As measured, Mg0.5Zn0.5O (alloy) has a band gap of 4.5 eV (film, metastable solid solution). At the DFT-r2SCAN level, MgO2Zn (R-3m, no. 166) shows a theoretical VBM–CBM gap of 3.09 eV.

According to r2SCAN+rVV10, Ga2In2SeTe3 (Fmm2, no. 42) (+3% biaxial strain in the (100) plane) has an electron effective mass m* of 0.21 m₀.

According to HSE06@PBE, HgMgS2 (R3m, no. 160) (-3.6% biaxial strain in the (0001) plane) has a theoretical min. direct gap of 1.753 eV.

At the DFT-PBEsol level, Ge7Si6Sn (R3, no. 146) (-0.8% biaxial strain in the (0001) plane) shows an energy difference ΔE with respect to the unstrained lattice of 1.723 meV/atom and an average in-plane stress (σ_xx + σ_yy)/2 (tensile > 0) of -1.508 GPa.

According to PW91, CrHfN3W (P3m1, no. 156) (remark: not the ground state; doubtful: it includes the strain energy of another functional's geometry) has a formation enthalpy of -0.65 eV per atom.

At the DFT-r2SCAN level, C2N2NbTaW2 (Pmm2, no. 25) shows an a of 2.859 angstrom, a unit cell dimension b of 2.936 angstrom, a c-axis lattice parameter of 10.16 angstrom, a theoretical density of 13.50 g/cc, a mean nearest-neighbour distance of 2.208 angstrom and a shortest Ta–X distance (X in the first shell) of 2.192 angstrom.

As measured, unstrained MnTe (hexagonal NiAs type, P63/mmc) has an ordered moment of 4.8 μB (for Mn, neutron diffraction). According to DFT (LDA), MnTe (P63/mmc, no. 194) (+2.4% biaxial strain in the (0001) plane) has an electronic density of states near the Fermi level (within about 0.2 eV) of 1.152 states/eV per atom, a Fermi-surface average of v_F of 2.450 10⁵ m/s, a spin polarisation near the Fermi level of -23.26 %, a maximum atom-resolved spin moment of 1.872 μ_B, an energy difference ΔE with respect to the unstrained lattice of 8.979 meV/atom and an average in-plane stress (σ_xx + σ_yy)/2 (tensile > 0) of 3.510 GPa.

According to DFT-PBE, SnSiO4 (Cmmm) (+1.8% shear strain between [100] and [001]) (remark: without LO-TO splitting) has a maximum zone-center phonon frequency (no LO-TO splitting) of 802 cm-1.

At the DFT-PBE level, tetragonal O3PbTi (+1% biaxial strain in the (110) plane) (remark: doubtful: it relaxed to a cell whose proportions differ from the given one's by over 8%) shows a theoretical VBM–CBM gap of 1.90 eV.

Experimentally, Mg2Pb (Fm-3m) has a volume of 26.38 Å³/atom (293 K, diffraction). According to EAM (force field), Mg2Pb (P-3m1, no. 164) (remark: doubtful: it relaxed to a cell whose proportions differ from the given one's by over 8%) has a mean atomic volume of 25.3 Å³/atom.

At the DFT-PBE level, Ge4O12TiZr (C2, no. 5) (+1.2% shear strain between [001] and [010]) (remark: doubtful) shows a shortest Ge–X distance (X in the first shell) of 1.761 angstrom.

According to PET-OMat-S (machine-learned potential), SZn (P63mc, no. 186) (-2% biaxial strain in the (0001) plane) has an energy difference ΔE with respect to the unstrained lattice of 7.673 meV/atom and an average in-plane stress (σ_xx + σ_yy)/2 (tensile > 0) of -3.112 GPa.